Simulation summary

| Formula | Symmetry | System | Method | Remark | Result | lab value |
|---|---|---|---|---|---|---|
| Zr3SiO8 | P4/mmm | - | DFT (LDA) | - | hole mass (harmonic mean over directions) 1.093 m_e | - |
| ordered Ge$_{0.25}$Si$_{0.75}$O$_2$ | C2/m | - | GW (G0W0@PBE) | - | calculated band gap 6.94 eV | - |
| wurtzite GaP | - | -0.8% [0001] uniaxial strain | DFT (PBEsol) | without LO-TO splitting | top optical phonon 372 cm⁻¹ | unstrained GaP (F-43m): highest zone-centre phonon = 364.2 cm⁻¹ (far-infrared ellipsometry) |
| AuCoSn2 | P3m1 | +1% biaxial strain in the (0001) plane | DFT (r2SCAN) | - | lattice constant a 4.150 Å; lattice constant c 15.79 Å; density 10.43 g/cm³; mean distance to the nearest neighbour 2.596 Å; shortest distance from Co to its first shell of neighbours 2.375 Å; longest distance from Co to its first shell of neighbours 2.682 Å | - |
| V2S3Se | P3m1 | - | DFT (PBEsol) | - | net moment 0.20 μB per atom | - |
| θ-TaN | P-6m2 | +1% biaxial strain in the (0001) plane | CHGNet 0.3.0 (machine-learned potential) | - | energy relative to the unstrained cell 1.823 meV/atom; mean in-plane stress, positive in tension 2.503 GPa | - |
| PtCuAl2 | P-3m1 | - | DFT (PBEsol) | - | density of states within about 0.2 eV of the Fermi level 0.403 states/eV per atom; mean Fermi velocity 8.625 10⁵ m/s | - |
| PtCu3 | Pm-3m | on the lattice of PtNi3 | DFT (PBE) | doubtful | mean Fermi velocity 5.127 10⁵ m/s | - |
| Ag$_2$SiF$_6$ | Fm-3m | - | DFT (PBE) | - | mean electronic relative permittivity 2.659; long-wavelength refractive index (mean over directions) 1.631; birefringence (extraordinary less ordinary index) 0.000 | - |
| Nb3VC2 | P3m1 | +3.6% shear strain between [0001] and [11-20] | DFT (PBE) | - | lowest optical phonon at the zone centre (negative if imaginary) 46.50 cm⁻¹ | - |
| Ba2TiOF6 | Cc | +3% uniaxial strain along [010], other dimensions held | DFT (PBEsol) | - | mean distance to the nearest neighbour 2.172 Å; shortest distance from Ti to its first shell of neighbours 1.745 Å; longest distance from Ti to its first shell of neighbours 2.048 Å | - |
| HfTiSe$_2$Te$_2$ | P3m1 | (0001) in-plane biaxial strain of -0.5% | rev-vdW-DF2 | - | calculated band gap 0.00 eV | - |
| sillimanite (Al$_2$SiO$_5$) | Pnma | (100) in-plane biaxial strain of +0.8% | HSE06@PBE | - | calculated band gap 6.99 eV | unstrained Al2SiO5 (Pnma): band gap = 9.1 eV (single crystal, XPS valence edge plus core-level electron energy loss onset) |
| Ge$_2$Si$_3$C$_3$Sn$_2$ | P3m1 | (0001) in-plane biaxial strain of +1.5% | DFT (LDA) | - | density of states within about 0.2 eV of the Fermi level 0.166 states/eV per atom | - |
| HfSSe | P6$_3$mc | - | PBE+D3(BJ) | - | energy of formation -1.33 eV per atom | - |
| CdSnO$_3$ | R32 | - | DFT (PBEsol) | - | lowest optical phonon at the zone centre (negative if imaginary) 80.09 cm⁻¹ | - |
| YAuH$_2$O$_4$ | Pm | - | DFT (PBEsol) | - | density of states within about 0.2 eV of the Fermi level 0.332 states/eV per atom | - |
| InSn | P6$_3$/mmc | - | DFT (r2SCAN) | - | volume 29.0 Å³ per atom | - |
| SnF2 | P41212 | -1% biaxial strain in the (110) plane | DFT (PBE) | - | strain normal to the (110) plane 0.106 % | - |
| ordered InTe$_{0.5}$Se$_{0.5}$ | - | 2D sheet, +3% equibiaxial in-plane strain | SCAN | - | calculated band gap 1.28 eV | - |
| pyrochlore Ca$_2$Ta$_2$O$_7$ | - | - | DFT (PBEsol) | - | mean electron mass 0.69 electron masses | - |
| AgCu7O4 | P2/m | - | DFT (PBE) | - | energy of formation -0.34 eV per atom | - |
| BAl$_5$As$_6$ | Pmm2 | - | DFT (PBEsol) | - | calculated band gap 0.81 eV | - |
| TiWN2 | P-6m2 | - | DFT (r2SCAN) | - | density of states within about 0.2 eV of the Fermi level 0.160 states/eV per atom; mean Fermi velocity 2.592 10⁵ m/s | - |
| TiTa$_2$NbAl$_{12}$ | Pmmm | [010]–[001] shear strain: +6.75% | PET-MAD-S 1.6 (machine-learned potential) | - | energy relative to the unstrained cell 23.53 meV/atom; shear stress 7.047 GPa | - |
| CaSrSn$_2$O$_6$ | Fm-3m | - | PW91 | - | calculated band gap 1.20 eV | - |
| B2 TiAl | - | - | DFT (r2SCAN) | - | volume 15.9 Å³ per atom | - |
| Al$_2$InGaO$_6$ | P-6m2 | - | HSEsol | - | calculated band gap 3.49 eV | - |
| MgInCH | P4/mmm | - | DFT (PBEsol) | - | lowest optical phonon at the zone centre (negative if imaginary) 42.44 cm⁻¹ | - |
| In$_4$NP$_3$ | R3m | [1-100] axis strained by -3%, remaining dimensions unchanged | DFT (PBE) | - | calculated band gap 0.00 eV | - |
| Hf$_3$Mo$_3$C$_2$N$_4$ | P3m1 | - | DFT (LDA) | - | energy of formation -0.93 eV per atom | - |
| InGaPSb | Pmm2 | - | DFT (PBE) | - | volume 28.1 Å³ per atom | - |